YAuO₂ (R-3m), (11-20) slab, 12.4 Å film; PBEsol; ionization potential 4.3 eV
ZnAl₄As₄Se (R3m), (11-20) slab, 8.0 Å film; LDA; ionization potential 5.6 eV
HfZrS₂Se₂ (C2/m), 2D sheet, 1 layer; rVV10; ionization potential 6.0 eV
ceria (CeO₂), (111) slab, 6.2 Å film; TASK; ionization potential 6.3 eV [measured: CeO2 (Fm-3m): ionisation energy = 7.55 eV (film, (111) face, photoelectron spectroscopy)]
KHO (P2₁/c), (010) slab, 9.8 Å film; TASK; ionization potential 3.9 eV
YGaSe₂ (R-3m), (11-20) slab, 6.0 Å film; PBEsol; ionization potential 3.9 eV
SrCO₃ (P2₁/m), (010) slab, 7.6 Å film; HSE06; ionization potential 7.0 eV
SnZnSeTe (P6₃mc), 2D sheet, 1 layer; r²SCAN+rVV10 (remark: doubtful); ionization potential 6.3 eV